First-principles data

We ran CHGNet 0.3.0+D3(BJ) (machine-learned potential) on tetragonal hafnium oxide ((110) biaxial strain, ε = +1%) and found that its softest optical mode frequency at q = 0 (negative if unstable) is -83.73 cm^-1. When the lead tin titanium oxide Pb$_3$SnTi$_2$O$_9$ [P4/mmm, #123] is calculated with DFT (PBEsol), the E$_f$ is -2.04 eV/atom. We ran hybrid DFT (HSE06) on ordered Si$_{0.375}$Ge$_{0.625}$ [P3m1, #156] and found that its theoretical direct band gap is 1.029 eV. When beta-tridymite SiO2 [P63/mmc] is calculated with non-SCC DFTB (tight binding), the softest optical mode frequency at q = 0 (negative if unstable) is -104.7 cm^-1. We ran DFT (PBE) on bismuth-IV ((001) biaxial strain, ε = +1%) and found that its unit cell dimension a is 11.68 angstrom, its b is 6.870 angstrom, its c-axis length is 6.589 angstrom, its crystallographic density D$_x$ is 10.50 g/cm^3, its average nearest-neighbor distance ⟨d$_{NN}$⟩ is 3.324 angstrom and its minimum first-shell coordination distance d$_{min}$ of Bi is 3.310 angstrom. Measurements on Bi (Cmce) find a = 4.53, c = 4.87 Å (film, 1 layer, 295 K, STM, on the paper's own axes). Measurements on unstrained Bi (A7, R-3m) find a density of 9.8 g/cm³ (293 K). We ran DFT (r2SCAN) on Th$_2$Ag intermetallic [I4/mcm, #140] (keeping the Th$_2$Cu lattice) and found that its average nearest-neighbor distance ⟨d$_{NN}$⟩ is 3.030 angstrom and its average distance from the Ag site to its 10 nearest neighbors is 3.065 angstrom. When TiMoCu$_2$ intermetallic [P4mm, #99] is calculated with MACE-MPA-0 (machine-learned potential), the atomic volume is 14.0 Å3/atom. When Nb$_2$CN [Pmmm, #47] (+1.5% [010] uniaxial strain) is calculated with DFT (PBE), the atomic volume is 11.1 Å3/atom. When VNbO4 [Pmma] (+1.5% uniaxial strain along [010]) is calculated with MACE-MPA-0 (machine-learned potential), the strain energy E$_s$ is 1.673 meV per atom and the uniaxial stress (tension positive) is 1.931 GPa. We ran DFT (PBE) on In$_3$P$_2$As [Cc, #9] (remark: doubtful: it includes the strain energy of another functional's geometry) and found that its E$_f$ is -0.24 eV/atom. When ZrMoSe4 [P-6m2] is calculated with DFT (LDA) (remark: doubtful), the N(E) within ~0.2 eV of E$_F$ is 0.219 states/eV per atom. When rock salt barium sulfide [Fm$\bar{3}$m, #225] is calculated with DFT (r2SCAN), the atomic volume is 33.1 Å3/atom. Experiment gives it a volume of 32.58 Å³/atom (diffraction). We ran PBE+U on the calcium iron nickel oxide Ca$_2$FeNi$_3$O$_8$ [Pc, #7] and found that its E$_f$ is -1.81 eV/atom. When HgZn2Sn3P6 [P-4m2] is calculated with PET-MAD-S 1.6 (machine-learned potential), the G$_{VRH}$ is 35.53 GPa, the modulus of elasticity (Hill average) is 90.31 GPa, the C11 is 118.4 GPa, the C12 is 28.46 GPa, the C13 is 49.95 GPa and the C33 is 97.68 GPa. We ran optB88-vdW on ordered Ba$_{0.5}$Sr$_{0.5}$ZrO$_3$ [Fm$\bar{3}$m, #225] and found that its atomic volume is 14.9 Å3/atom. When YTe [F-43m] is calculated with revPBE, the atomic volume is 41.2 Å3/atom. Measurements on YTe (Fm-3m) find a volume of 28.30 Å³/atom (diffraction).